First-principles data

Calculations on ZnCaSrN2 (I4mm) with r2SCANh yield a volume of 17.5 Å³/atom.
With r2SCAN+D4, we obtain for GaGe2Br7 (C2/m) a volume of 32.9 Å³/atom.
Calculations on NiMgLa (Pnma) with DFT-PBE yield a volume of 22.4 Å³/atom.
With DFT (r2SCAN), we obtain for rock-salt magnesium oxide (NM calculation) a volume of 9.3 Å³/atom. Experiment gives MgO (Fm-3m) a volume of 9.28 Å³/atom (77 K, diffraction).
With r2SCAN+D4, we obtain for oxygen (P3121) a volume of 12.6 Å³/atom.
With DFT (r2SCAN), we obtain for LiMn2Al (F-43m) a volume of 14.0 Å³/atom.
With r2SCAN+rVV10, we obtain for TcTe2Cl12 (R-3m) a volume of 40.5 Å³/atom.
Calculations on Mn3Rb4F11 (P4mm) with r2SCAN+U yield a volume of 16.9 Å³/atom.
With DFT-PBE, we obtain for MgHfRh2 (Fm-3m) a volume of 16.2 Å³/atom.
With DFT (r2SCAN), we obtain for ZrGdF7 (P21) a volume of 16.0 Å³/atom.
Calculations on MnCuLiTeO6 (P1) with r2SCAN+U yield a volume of 10.8 Å³/atom.
Calculations on Mn12LaB6 (R-3m) with DFT (LDA) yield a volume of 9.9 Å³/atom.
Calculations on GaO3H3 (Cc) with r2SCAN+U+rVV10 yield a volume of 7.1 Å³/atom.
Calculations on NdLiS2 (R-3m) with DFT-PBE yield a volume of 22.2 Å³/atom.
Calculations on Mg2H13B3 (R32) with DFT (r2SCAN) yield a volume of 15.3 Å³/atom.
With DFT (r2SCAN), we obtain for NaCoF3 (Cmcm) a volume of 11.3 Å³/atom. As measured, NaCoF3 (Pnma) has a volume of 11.83 Å³/atom (293 K, diffraction).
Calculations on molybdenum mononitride (P-6m2) with DFT-PBEsol yield a volume of 9.8 Å³/atom. In the lab, MoN (P63mc) shows a volume of 10.01 Å³/atom (diffraction).
Calculations on Ba2AgTeO6 (I4/m) with DFT-PBE yield a volume of 15.3 Å³/atom.
Calculations on PbGaLi5 (R3m) with DFT (r2SCAN) yield a volume of 17.3 Å³/atom.
Calculations on CsCu2NbS4 (Ama2) with DFT-PBE yield a volume of 26.6 Å³/atom.
With r2SCAN+D4, we obtain for Sb2Po3 (R-3m) a volume of 34.9 Å³/atom.
Calculations on Ga8Cu9Sr2 (R-3m) with DFT (r2SCAN) yield a volume of 15.4 Å³/atom.
Calculations on Os2CaP2 (I4/mmm) (NM calculation) with r2SCAN+rVV10 yield a volume of 16.0 Å³/atom.
With DFT-PBE, we obtain for lead(II) iodide (Cmmm) a volume of 47.5 Å³/atom. Experimentally, PbI2 (R-3m) has a volume of 41.84 Å³/atom (diffraction).
Calculations on silver(II) fluoride (P41212) with hybrid DFT (HSE06) yield a volume of 15.0 Å³/atom. As measured, AgF2 (Pbca) has a volume of 13.80 Å³/atom (diffraction).
With r2SCAN+U+rVV10, we obtain for WCoMgCl7 (C2/m) a volume of 22.6 Å³/atom.
With r2SCAN+rVV10, we obtain for ScLiBr4 (P2) a volume of 26.4 Å³/atom.
With DFT (r2SCAN), we obtain for Mn2CuTlSe3 (Cmme) a volume of 23.4 Å³/atom.
Calculations on CsNbCl6 (P6322) with DFT-PBE yield a volume of 47.7 Å³/atom.
Calculations on SnPtLa (P-62m) (NM calculation) with DFT-PBE yield a volume of 24.2 Å³/atom. Experiment gives SnPtLa (Pnma) a volume of 23.63 Å³/atom (diffraction).
With hybrid DFT (HSE06), we obtain for Lu2O(SeO3)2 (P42/ncm) a volume of 12.7 Å³/atom.
Calculations on Ga4Ir4Ca (I4/mmm) with DFT (r2SCAN) yield a volume of 16.4 Å³/atom.